Calculated properties

Within DFT (PBEsol), ScMnGe [P4/nmm] is found to have a length of lattice vector a of 3.788 Å, a cell parameter along the c axis of 6.722 Å, a density of 5.942 g/cm3 and a mean nearest-neighbour (NN) spacing of 2.568 Å. Within rev-vdW-DF2, PbSiP2 [P3m1] is found to have a length of lattice vector a of 3.749 Å, a cell parameter along the c axis of 8.605 Å, a density of 4.712 g/cm3, a mean nearest-neighbour (NN) spacing of 2.364 Å, a minimum first-shell coordination distance d_min of Pb of 2.646 Å and a distance from lead to the furthest atom in its first coordination sphere of 2.646 Å. Fe2Ta2LaSr3O12 [P1] (spins ferromagnetic) was studied in DFT (r2SCAN), where its length of lattice vector a equals 5.629 Å, its cell length b equals 5.639 Å, its cell parameter along the c axis equals 7.984 Å, its density equals 6.994 g/cm3 and its mean nearest-neighbour (NN) spacing equals 2.091 Å. Within DFT (r2SCAN), NbCu2 [P6/mmm] is found to have a length of lattice vector a of 4.264 Å, a cell parameter along the c axis of 2.579 Å, a density of 8.996 g/cm3 and a mean nearest-neighbour (NN) spacing of 2.501 Å. CoPSe [P21/c] (at 12 GPa) was studied in hybrid DFT (HSE06), where its length of lattice vector a equals 5.608 Å, its cell length b equals 5.428 Å, its cell parameter along the c axis equals 5.567 Å, its density equals 6.849 g/cm3, its mean nearest-neighbour (NN) spacing equals 2.204 Å and its minimum first-shell coordination distance d_min of P equals 2.172 Å. As measured, CoPSe (pyrite type, high-pressure modification, Pa-3) has a density of 6.29 g/cm³ (298 K, X-ray density). Within DFT (PBEsol), Ni3Pt2Pd3 [R3m] (at 16 GPa) is found to have a length of lattice vector a of 2.637 Å, a cell parameter along the c axis of 50.06 Å, a density of 14.63 g/cm3, a mean nearest-neighbour (NN) spacing of 2.543 Å, a minimum first-shell coordination distance d_min of Pt of 2.539 Å and a distance from platinum to the furthest atom in its first coordination sphere of 2.745 Å. Within DFT (r2SCAN), Au2CuAlTe4 [Aem2] (at 1 GPa) is found to have a length of lattice vector a of 8.605 Å, a cell length b of 8.574 Å, a cell parameter along the c axis of 12.20 Å, a density of 7.340 g/cm3, a mean nearest-neighbour (NN) spacing of 2.599 Å and a minimum first-shell coordination distance d_min of Cu of 2.538 Å. Within DFT (r2SCAN), Mn3As [Cmcm] (remark: not the ground state) is found to have a length of lattice vector a of 3.876 Å, a cell length b of 17.17 Å, a cell parameter along the c axis of 3.793 Å, a density of 6.307 g/cm3 and a mean nearest-neighbour (NN) spacing of 2.612 Å. Experimentally, it has a = 3.788 Å (diffraction cell quoted from ICSD 40437, on the paper's own axes). Within DFT (r2SCAN), cubic double perovskite WZnSr2O6 is found to have a length of lattice vector a of 7.963 Å, a density of 6.846 g/cm3 and a mean nearest-neighbour (NN) spacing of 2.112 Å. Experimentally, it has a = 7.956 Å (diffraction). NbMo2VO8 [P2/m] (+0.5% biaxial strain in the (100) plane) was studied in DFT (r2SCAN), where its length of lattice vector a equals 4.797 Å, its cell length b equals 2.812 Å, its cell parameter along the c axis equals 9.692 Å, its density equals 5.891 g/cm3, its mean nearest-neighbour (NN) spacing equals 1.960 Å and its minimum first-shell coordination distance d_min of O equals 1.921 Å. Within DFT (r2SCAN), Pd2W3 [I4/mmm] is found to have a length of lattice vector a of 2.697 Å, a cell parameter along the c axis of 21.03 Å, a density of 16.60 g/cm3, a mean nearest-neighbour (NN) spacing of 2.697 Å, a minimum first-shell coordination distance d_min of Pd of 2.697 Å and a distance from palladium to the furthest atom in its first coordination sphere of 2.839 Å. Within DFT (r2SCAN), Mo2Ti3C2N3 [R3m] (at 16 GPa) is found to have a length of lattice vector a of 2.973 Å, a cell parameter along the c axis of 37.21 Å, a density of 7.023 g/cm3, a mean nearest-neighbour (NN) spacing of 2.092 Å, a minimum first-shell coordination distance d_min of Mo of 2.103 Å and a distance from molybdenum to the furthest atom in its first coordination sphere of 2.213 Å. Within HSE06+D3, rhombohedral Bi2Te3 [R-3m] (+0.8% uniaxial strain along [0001]) is found to have a length of lattice vector a of 4.373 Å, a cell parameter along the c axis of 31.42 Å, a density of 7.666 g/cm3, a mean nearest-neighbour (NN) spacing of 3.086 Å, a minimum first-shell coordination distance d_min of Te of 3.046 Å and a distance from tellurium to the furthest atom in its first coordination sphere of 3.245 Å. Experiment gives unstrained Bi2Te3 (rhombohedral, R-3m) a density of 7.7 g/cm³ (293 K). Experiment gives unstrained Bi2Te3 (trigonal, layered, R-3m) a = 4.38, c = 30.36 Å. Within DFT (PBEsol), Co3Ni [P-6m2] is found to have a length of lattice vector a of 2.451 Å, a cell parameter along the c axis of 7.948 Å, a density of 9.456 g/cm3, a mean nearest-neighbour (NN) spacing of 2.434 Å, a minimum first-shell coordination distance d_min of Co of 2.429 Å and a distance from cobalt to the furthest atom in its first coordination sphere of 2.451 Å. Within hybrid DFT (HSE06), Ga4BP5 [R3m] (at 3 GPa) is found to have a length of lattice vector a of 3.701 Å, a cell parameter along the c axis of 45.72 Å, a density of 4.083 g/cm3, a mean nearest-neighbour (NN) spacing of 2.220 Å, a minimum first-shell coordination distance d_min of Ga of 2.298 Å and a distance from gallium to the furthest atom in its first coordination sphere of 2.337 Å. CrP2Se6 [R3] was studied in r2SCAN+rVV10, where its length of lattice vector a equals 6.157 Å, its cell parameter along the c axis equals 19.95 Å, its density equals 4.470 g/cm3 and its mean nearest-neighbour (NN) spacing equals 2.233 Å. AlCu3Ni [I4mm] was studied in DFT (r2SCAN), where its length of lattice vector a equals 2.944 Å, its cell parameter along the c axis equals 13.53 Å, its density equals 7.827 g/cm3, its mean nearest-neighbour (NN) spacing equals 2.468 Å, its minimum first-shell coordination distance d_min of Cu equals 2.456 Å and its distance from copper to the furthest atom in its first coordination sphere equals 2.944 Å. C24H16S2 [P21/c] (at 1.5 GPa) was studied in HSE06+D3, where its length of lattice vector a equals 5.890 Å, its cell length b equals 7.189 Å, its cell parameter along the c axis equals 18.36 Å, its density equals 1.617 g/cm3, its mean nearest-neighbour (NN) spacing equals 1.200 Å and its minimum first-shell coordination distance d_min of C equals 1.082 Å. In the lab, C24H16S2 (P21/c) shows a = 6.148, b = 7.535 Å (single crystal, 293 K, single-crystal X-ray diffraction, on the paper's own axes). Within hybrid DFT (HSE06), AuSr2AsO6 [C2/m] is found to have a length of lattice vector a of 10.65 Å, a cell length b of 5.272 Å, a cell parameter along the c axis of 5.052 Å, a density of 6.850 g/cm3, a mean nearest-neighbour (NN) spacing of 1.982 Å and a lattice angle β of the conventional cell of 111.8 °. ordered Cu2CdSn0.5Si0.5SSe3 [Cm] (+3% uniaxial strain along [001]) was studied in hybrid DFT (HSE06), where its length of lattice vector a equals 10.87 Å, its cell length b equals 8.142 Å, its cell parameter along the c axis equals 8.346 Å, its density equals 5.233 g/cm3, its mean nearest-neighbour (NN) spacing equals 2.365 Å and its minimum first-shell coordination distance d_min of Sn equals 2.425 Å. RbSeO2F [P21/m] (+1.6% biaxial strain in the (001) plane) was studied in hybrid DFT (HSE06), where its length of lattice vector a equals 4.733 Å, its cell length b equals 6.431 Å, its cell parameter along the c axis equals 7.551 Å, its density equals 3.276 g/cm3, its mean nearest-neighbour (NN) spacing equals 1.963 Å and its minimum first-shell coordination distance d_min of F equals 1.862 Å. Within DFT (r2SCAN), MoK2OCl5 [I4mm] is found to have a length of lattice vector a of 7.013 Å, a cell parameter along the c axis of 9.382 Å, a density of 2.644 g/cm3, a mean nearest-neighbour (NN) spacing of 2.478 Å, a minimum first-shell coordination distance d_min of Cl of 2.404 Å and a distance from chlorine to the furthest atom in its first coordination sphere of 2.517 Å. Within DFT (PBEsol), Al2Tl4MgCa2 [P-1] is found to have a length of lattice vector a of 4.839 Å, a cell length b of 6.163 Å, a cell parameter along the c axis of 8.466 Å, a density of 7.288 g/cm3 and a mean nearest-neighbour (NN) spacing of 2.919 Å. C10H24P2O4 [C2/m] was studied in r2SCAN+D3(BJ) (remark: doubtful), where its length of lattice vector a equals 12.23 Å and its cell parameter along the c axis equals 8.057 Å. Bi2CoZr3Hf3 [P-62m] (+0.5% biaxial strain in the (0001) plane) was studied in DFT (r2SCAN), where its length of lattice vector a equals 7.882 Å, its cell parameter along the c axis equals 3.630 Å, its density equals 10.93 g/cm3, its mean nearest-neighbour (NN) spacing equals 2.828 Å, its minimum first-shell coordination distance d_min of Bi equals 3.031 Å and its distance from bismuth to the furthest atom in its first coordination sphere equals 3.108 Å. ZrK2Cl4Br2 [I4/m] was studied in hybrid DFT (HSE06), where its length of lattice vector a equals 7.299 Å, its cell parameter along the c axis equals 10.75 Å, its density equals 2.732 g/cm3 and its mean nearest-neighbour (NN) spacing equals 2.688 Å. Within hybrid DFT (HSE06), BiAuCs2 [Cmcm] (-1.5% biaxial strain in the (100) plane) is found to have a length of lattice vector a of 12.04 Å, a cell length b of 7.987 Å, a cell parameter along the c axis of 7.382 Å, a density of 6.287 g/cm3, a mean nearest-neighbour (NN) spacing of 3.215 Å and a minimum first-shell coordination distance d_min of Bi of 2.741 Å. Within DFT (r2SCAN), ordered Na0.5Li0.5BC [P-6m2] (+1% uniaxial strain along [0001]) is found to have a length of lattice vector a of 2.774 Å, a cell parameter along the c axis of 30.91 Å, a density of 2.437 g/cm3, a mean nearest-neighbour (NN) spacing of 1.904 Å, a minimum first-shell coordination distance d_min of Li of 2.379 Å and a distance from lithium to the furthest atom in its first coordination sphere of 2.387 Å. Within DFT (r2SCAN), Si4CSn3 [Pmm2] (-1% biaxial strain in the (001) plane) is found to have a length of lattice vector a of 3.893 Å, a cell length b of 7.910 Å, a cell parameter along the c axis of 5.635 Å, a density of 4.598 g/cm3, a mean nearest-neighbour (NN) spacing of 2.251 Å and a minimum first-shell coordination distance d_min of Si of 1.920 Å. Nb2W4Mo3 [P-3m1] was studied in DFT (r2SCAN), where its length of lattice vector a equals 4.512 Å, its cell parameter along the c axis equals 8.294 Å, its density equals 13.73 g/cm3 and its mean nearest-neighbour (NN) spacing equals 2.743 Å. BiAuBaSe3 [P21/m] was studied in DFT (PBEsol), where its length of lattice vector a equals 8.643 Å, its cell length b equals 4.257 Å, its cell parameter along the c axis equals 9.402 Å, its density equals 7.704 g/cm3, its mean nearest-neighbour (NN) spacing equals 2.856 Å and its lattice angle β of the conventional cell equals 103.5 °. Al2Rh3IrW2 [Fmm2] was studied in DFT (r2SCAN), where its length of lattice vector a equals 5.646 Å, its cell length b equals 5.661 Å, its cell parameter along the c axis equals 13.96 Å, its density equals 13.73 g/cm3 and its mean nearest-neighbour (NN) spacing equals 2.603 Å.